First-principles data

compound, symmetry, system, measured, method, computed E_g [eV]
Ca2AuIn3, Cm, -, -, HSEsol+SOC, 0.00
orthorhombic Mg3Hf2TiIr3Al3, "Imm2, No. 44", +0.75% biaxial strain in the (001) plane, -, DD-PBE0, 1.27
tetragonal ordered Sc0.5In0.5N, "P4/nmm, No. 129", -, -, RS-DDH, 1.41
tetragonal intermetallic V2AgGa, "P4/mmm, No. 123", -, -, r2SCAN+SOC, 0.00
monoclinic Ba4ClF7, "Pm, No. 6", -, -, DD-PBE0, 9.73
skippenite (Bi2Se2Te), R-3m, +3.6% shear strain between [1-100] and [11-20], "unstrained Bi2Se2Te (alloy, R-3m): band gap 0.25 eV (ARPES at 10-80 K)", DD-r2SCANH, 1.13
GaBN2, P-4m2, -, -, B3LYP, 5.03
rock-salt MgSe, "Fm-3m, No. 225", -1% biaxial strain in the (001) plane, "unstrained MgSe (zinc blende, F-43m): band gap 4.05 eV (300 K)", TASK, 4.07
orthorhombic intermetallic Ba6Sr2CaZn3, "Cmm2, No. 35", -, -, WC, 0.00
trigonal Sn7Ge3PbSi, "P3m1, No. 156", at 1.5 GPa, -, LDA, 0.00
Na3LiSr2O4, Cm, -, -, B3PW91, 4.72
rhombohedral ZnGeSe2, "R3m, No. 160", -, -, HSE06, 1.62
rhombohedral ordered Sn0.5Ge0.5Se0.5Te0.5, "R3m, No. 160", "+3% biaxial strain in the (0001) plane, other dimensions held", -, LDA, 0.58
trigonal Ba2BO3Br, "P-3m1, No. 164", -, -, HISS+SOC, 5.64
tetragonal vanadium tantalum carbide VTaC2, "P4mm, No. 99", -, -, HSE06, 0.00
K2Te, Fm-3m, +3% uniaxial strain along [001], -, MN12-SX, 2.15